With DFT-r2SCAN, we obtain for ordered Ba0.25Sr0.75ZnO2 (Pm) a density of 5.764 g/cm^3, a nearest-neighbor distance averaged over all atoms of 2.125 angstrom, a cell parameter a of 5.852 angstrom, a unit-cell parameter b of 3.375 angstrom, a lattice constant c of 11.52 angstrom and a lattice parameter β (conventional cell) of 91.06 degrees.

With DFT-PBEsol, we obtain for MgPbSn4Se3S3 (P2/m) a density of 5.852 g/cm^3, a nearest-neighbor distance averaged over all atoms of 2.809 angstrom, a cell parameter a of 7.205 angstrom, a unit-cell parameter b of 4.100 angstrom, a lattice constant c of 9.985 angstrom and a lattice parameter β (conventional cell) of 90.03 degrees.

Calculations on TiPt2Se5Te (Cm) with r²SCAN+D3(BJ) yield a density of 7.626 g/cm^3, a nearest-neighbor distance averaged over all atoms of 2.509 angstrom, a cell parameter a of 6.269 angstrom, a unit-cell parameter b of 10.96 angstrom, a lattice constant c of 6.404 angstrom and a lattice parameter β (conventional cell) of 108.2 degrees.

With DFT-r2SCAN, we obtain for Heusler TiCo2Al (-1% uniaxial deformation along [110]) a density of 6.598 g/cm^3, a nearest-neighbor distance averaged over all atoms of 2.497 angstrom, a min. Co–1NN distance of 2.497 angstrom, a maximum first-shell bond length around cobalt of 2.516 angstrom and an average transverse strain of 0.236 %.

With DFT-r2SCAN, we obtain for MoCo2Al3 (P4/mmm) a density of 6.519 g/cm^3, a nearest-neighbor distance averaged over all atoms of 2.485 angstrom, a cell parameter a of 2.803 angstrom, a lattice constant c of 9.556 angstrom and a mean Mo-site bond distance (CN = 8) of 2.777 angstrom.

With r²SCAN+rVV10, we obtain for MnNiPdSe6 (P312) (remark: not the ground state) a density of 6.492 g/cm^3, a nearest-neighbor distance averaged over all atoms of 2.425 angstrom, a cell parameter a of 6.267 angstrom, a lattice constant c of 5.218 angstrom and a mean Se-site bond distance (CN = 3) of 2.463 angstrom.

With DFT-r2SCAN, we obtain for CoGe2 (Pnnm) a density of 7.550 g/cm^3, a nearest-neighbor distance averaged over all atoms of 2.363 angstrom, a cell parameter a of 5.676 angstrom, a unit-cell parameter b of 5.758 angstrom, a lattice constant c of 2.749 angstrom and a mean Co-site bond distance (CN = 6) of 2.374 angstrom. When CoGe2 (face-centered orthorhombic) is measured, the density is 7.5 g/cm³.

With DFT-r2SCAN, we obtain for In3Al2Sb5 (I-4m2) a density of 5.100 g/cm^3, a nearest-neighbor distance averaged over all atoms of 2.759 angstrom, a cell parameter a of 4.532 angstrom, a lattice constant c of 31.93 angstrom and a mean Sb-site bond distance (CN = 4) of 2.773 angstrom.

With DFT-PBEsol, we obtain for RbSnInBr6 (P312) a density of 3.842 g/cm^3, a nearest-neighbor distance averaged over all atoms of 2.802 angstrom, a cell parameter a of 7.367 angstrom, a lattice constant c of 7.341 angstrom and an average nearest-neighbor distance around Br (CN = 2) of 2.825 angstrom.

With DFT-r2SCAN, we obtain for ordered Ba4GeAs0.5P0.5 (I4/mmm) a density of 4.555 g/cm^3, a nearest-neighbor distance averaged over all atoms of 3.393 angstrom, a cell parameter a of 7.904 angstrom, a lattice constant c of 15.75 angstrom, an average nearest-neighbor distance around P (CN = 8) of 3.380 angstrom and an average nearest-neighbor distance around As (CN = 8) of 3.425 angstrom.

Calculations on Heusler TaRu2Al (Fm-3m) with DFT-r2SCAN yield a density of 11.73 g/cm^3, a nearest-neighbor distance averaged over all atoms of 2.662 angstrom, a cell parameter a of 6.146 angstrom and a mean Ru-site bond distance (CN = 8) of 2.662 angstrom. Experiment gives TaRu2Al (Fm-3m) a = 6.13 Å (powder X-ray diffraction).

With DFT-r2SCAN, we obtain for BaMg2AgIn (I4mm) a density of 4.773 g/cm^3, a nearest-neighbor distance averaged over all atoms of 3.031 angstrom, a cell parameter a of 4.751 angstrom, a lattice constant c of 12.60 angstrom and a mean In-site bond distance (CN = 5) of 2.959 angstrom.

With DFT-r2SCAN, we obtain for Pb3MgS4 (Amm2) a density of 6.338 g/cm^3, a nearest-neighbor distance averaged over all atoms of 2.631 angstrom, a cell parameter a of 8.318 angstrom, a unit-cell parameter b of 3.983 angstrom, a lattice constant c of 12.24 angstrom and an average distance from the Mg site to its first coordination shell of 2.444 angstrom.

Calculations on CuZnAs (Cmcm) with r²SCAN+rVV10 yield a density of 6.973 g/cm^3, a nearest-neighbor distance averaged over all atoms of 2.540 angstrom, a cell parameter a of 2.802 angstrom, a unit-cell parameter b of 17.11 angstrom, a lattice constant c of 4.050 angstrom and a mean As-site bond distance (CN = 6) of 2.638 angstrom.

With DFT-r2SCAN, we obtain for Mo2WB2 (P4/mbm) a density of 11.56 g/cm^3, a nearest-neighbor distance averaged over all atoms of 2.206 angstrom, a cell parameter a of 6.023 angstrom, a lattice constant c of 3.146 angstrom and a mean Mo-site bond distance (CN = 6) of 2.375 angstrom.

With DFT-PBEsol, we obtain for Nb3Rh (Pm-3n) a density of 9.524 g/cm^3, a nearest-neighbor distance averaged over all atoms of 2.628 angstrom, a cell parameter a of 5.105 angstrom and a mean Rh-site bond distance (CN = 12) of 2.854 angstrom. Experiment gives it a = 5.115 Å (A15).

Calculations on RuCu2Al4 (I4/mmm) with DFT-r2SCAN yield a density of 5.518 g/cm^3, a nearest-neighbor distance averaged over all atoms of 2.547 angstrom, a cell parameter a of 5.682 angstrom, a lattice constant c of 6.264 angstrom and a mean Ru-site bond distance (CN = 8) of 2.547 angstrom.

Calculations on Sr3BN3 (P4/mmm) with DFT-r2SCAN yield a density of 4.268 g/cm^3, a nearest-neighbor distance averaged over all atoms of 1.993 angstrom, a cell parameter a of 3.825 angstrom, a lattice constant c of 8.396 angstrom and an average distance from the Sr site to its first coordination shell of 2.664 angstrom.

With DFT-PBEsol, we obtain for VPd3Se4 (P-43m) a density of 5.983 g/cm^3, a nearest-neighbor distance averaged over all atoms of 2.397 angstrom, a cell parameter a of 5.753 angstrom and a mean Pd-site bond distance (CN = 4) of 2.452 angstrom.

Calculations on RbCrSe2 (R3m) with DFT-r2SCAN yield a density of 4.578 g/cm^3, a nearest-neighbor distance averaged over all atoms of 2.752 angstrom, a cell parameter a of 3.849 angstrom, a lattice constant c of 25.05 angstrom and a mean Rb-site bond distance (CN = 5) of 3.388 angstrom.

Calculations on Sr2PtZn (Amm2) with DFT-r2SCAN yield a density of 6.332 g/cm^3, a nearest-neighbor distance averaged over all atoms of 2.875 angstrom, a cell parameter a of 4.429 angstrom, a unit-cell parameter b of 4.524 angstrom, a lattice constant c of 11.40 angstrom and a smallest separation between any platinum atom and another atom of 2.558 angstrom.

With DFT-r2SCAN, we obtain for Ca2GaSn (P4/mmm) a density of 4.199 g/cm^3, a nearest-neighbor distance averaged over all atoms of 3.256 angstrom, a cell parameter a of 5.270 angstrom, a lattice constant c of 3.824 angstrom and a mean Ga-site bond distance (CN = 8) of 3.256 angstrom.

With DFT-r2SCAN, we obtain for NbMo2Si6 (C222) a density of 6.107 g/cm^3, a nearest-neighbor distance averaged over all atoms of 2.544 angstrom, a cell parameter a of 4.683 angstrom, a unit-cell parameter b of 8.054 angstrom, a lattice constant c of 6.536 angstrom and a mean Mo-site bond distance (CN = 10) of 2.642 angstrom.

Calculations on ordered HfTa0.5Nb2.5S6 (P1) with DFT-HSE06 yield a density of 5.450 g/cm^3, a nearest-neighbor distance averaged over all atoms of 2.435 angstrom, a cell parameter a of 7.803 angstrom, a unit-cell parameter b of 7.803 angstrom, a lattice constant c of 7.809 angstrom and an average nearest-neighbor distance around Hf (CN = 6) of 2.506 angstrom.